DFT results

formula  symmetry  case  experimental value  method  result
α-AgGaO2  R-3m  -  a = 2.991, c = 18.555 Å (3-layer polytype, powder XRD)  DFT (PBEsol)  density ρ 7.293 g/cm3; mean nearest-neighbour (NN) spacing 2.018 angstrom; cell length a 2.988 angstrom; unit-cell edge length c 18.52 angstrom; average of the 2 shortest interatomic distances from the Ag site 2.078 angstrom
LuCdGe  P63mc  -  -  DFT (PBEsol)  density ρ 9.758 g/cm3; mean nearest-neighbour (NN) spacing 2.832 angstrom; cell length a 4.652 angstrom; unit-cell edge length c 6.537 angstrom; average of the 7 shortest interatomic distances from the Cd site 2.942 angstrom
KNa3F4  Pm-3m  -  -  DFT (PBEsol)  density ρ 2.640 g/cm3; mean nearest-neighbour (NN) spacing 2.437 angstrom; cell length a 4.874 angstrom; avg. distance from Na to its 6 NNs 2.437 angstrom; avg. distance from K to its 6 NNs 2.437 angstrom
ScTiRu2  P4/mmm  -  -  DFT (PBEsol)  density ρ 8.206 g/cm3; mean nearest-neighbour (NN) spacing 2.686 angstrom; avg. distance from Sc to its 8 NNs 2.686 angstrom; avg. distance from Ti to its 8 NNs 2.686 angstrom
TiAu2Al  Fm-3m  -  -  DFT (PBEsol)  density ρ 12.02 g/cm3; mean nearest-neighbour (NN) spacing 2.760 angstrom; cell length a 6.374 angstrom; average of the 8 shortest interatomic distances from the Au site 2.760 angstrom
LiBeSb  P4/nmm  -  -  DFT (PBEsol)  density ρ 4.335 g/cm3; mean nearest-neighbour (NN) spacing 2.632 angstrom; cell length a 4.025 angstrom; unit-cell edge length c 6.514 angstrom; average of the 4 shortest interatomic distances from the Sb site 2.528 angstrom
zinc-blende InP  F-43m  -  density 4.81 g/cm³ (cubic, 300 K), a = 5.869 Å (zincblende, table headed low temperature)  DFT (PBEsol)  density ρ 4.760 g/cm3; mean nearest-neighbour (NN) spacing 2.547 angstrom; cell length a 5.882 angstrom; average of the 4 shortest interatomic distances from the In site 2.547 angstrom
CrB-type niobium monoboride  -  -  density 7.5 g/cm³ (theoretical (X-ray) density), a = 3.298, b = 8.724, c = 3.166 Å (diffraction, on the paper's own axes)  DFT (PBEsol)  density ρ 7.674 g/cm3; mean nearest-neighbour (NN) spacing 2.136 angstrom; cell length a 3.277 angstrom; b-axis lattice constant 8.690 angstrom; unit-cell edge length c 3.153 angstrom; average of the 7 shortest interatomic distances from the Nb site 2.426 angstrom
B2 MgAg  Pm-3m  under biaxial strain of +1.6% in the (110) plane  unstrained MgAg (beta', Pm-3m): density 6.111 g/cm³ (single crystal, 77 K)  DFT (PBEsol)  density ρ 6.069 g/cm3; mean nearest-neighbour (NN) spacing 2.839 angstrom; d_min(Mg–first shell) 2.839 angstrom; longest Mg–X distance (X = first-shell neighbor) 2.890 angstrom; strain along the (110) plane normal -1.087 %
CdZnTe2  P-4m2  -  -  DFT (PBEsol)  density ρ 5.796 g/cm3; mean nearest-neighbour (NN) spacing 2.686 angstrom; cell length a 4.428 angstrom; unit-cell edge length c 6.326 angstrom; average of the 4 shortest interatomic distances from the Te site 2.723 angstrom
Li6BiSb  P4/mmm  (1,1) superlattice  -  r2SCAN meta-GGA  density ρ 4.308 g/cm3; mean nearest-neighbour (NN) spacing 2.849 angstrom; unit-cell edge length c 6.605 angstrom; avg. distance from Sb to its 8 NNs 2.842 angstrom; avg. distance from Bi to its 8 NNs 2.871 angstrom
NbGa3  I4/mmm  -  a = 3.79 Å (TiAl3 type (DO22))  DFT (PBEsol)  density ρ 8.119 g/cm3; mean nearest-neighbour (NN) spacing 2.668 angstrom; cell length a 3.774 angstrom; unit-cell edge length c 8.677 angstrom; average of the 12 shortest interatomic distances from the Ga site 2.806 angstrom
chalcopyrite LiInTe2  I-42d  -  density 4.87 g/cm³ (tetragonal), a = 6.419, c = 12.486 Å (tetragonal)  DFT (PBEsol)  density ρ 4.826 g/cm3; mean nearest-neighbour (NN) spacing 2.746 angstrom; cell length a 6.419 angstrom; unit-cell edge length c 12.59 angstrom; avg. distance from Li to its 4 NNs 2.729 angstrom
Ti2CuAl  P4/mmm  -  -  DFT (PBEsol)  density ρ 5.252 g/cm3; mean nearest-neighbour (NN) spacing 2.695 angstrom; cell length a 2.803 angstrom; unit-cell edge length c 7.498 angstrom; average of the 8 shortest interatomic distances from the Cu site 2.660 angstrom
LuTi3N4  Pm-3m  -  -  DFT (PBEsol)  density ρ 7.618 g/cm3; mean nearest-neighbour (NN) spacing 2.169 angstrom; cell length a 4.338 angstrom; avg. distance from Lu to its 6 NNs 2.169 angstrom; avg. distance from Ti to its 6 NNs 2.169 angstrom
CaTl3  Pm-3m  -  a = 4.79 Å (L1_2)  DFT (PBEsol)  density ρ 10.03 g/cm3; mean nearest-neighbour (NN) spacing 3.369 angstrom; cell length a 4.764 angstrom; average of the 12 shortest interatomic distances from the Ca site 3.369 angstrom